[GGA-PBEsol] ordered Zr0.25Ti0.75N (Pm-3m, cubic): density of states within about 0.4 eV of the Fermi level = 0.425 states/eV per atom, shear modulus (Hill average) = 185.1 GPa, Young's modulus (Hill average) = 456.6 GPa, highest zone-centre vibration of the computed cell = 646.9 cm⁻¹, energy of mixing from TiN and ZrN in the Fm-3m structure = 72.20 meV/atom, Poisson's ratio (Hill average) = 0.233
[PET-OMAD-S (machine-learned potential)] CrB-type ScSi (remark: without LO-TO splitting): highest zone-center phonon = 402 cm⁻¹
[PBE0@PBE] ordered Ga0.5Al0.5N (P4/mmm, tetragonal): computed smallest direct gap = 4.158 eV
[r²SCAN] Y2C (R-3m, rhombohedral), +4.5% (0001) biaxial strain: volume = 24.8 Å³ per atom; vs measured: unstrained Y2C (R-3m): volume = 22.71 Å³/atom (diffraction)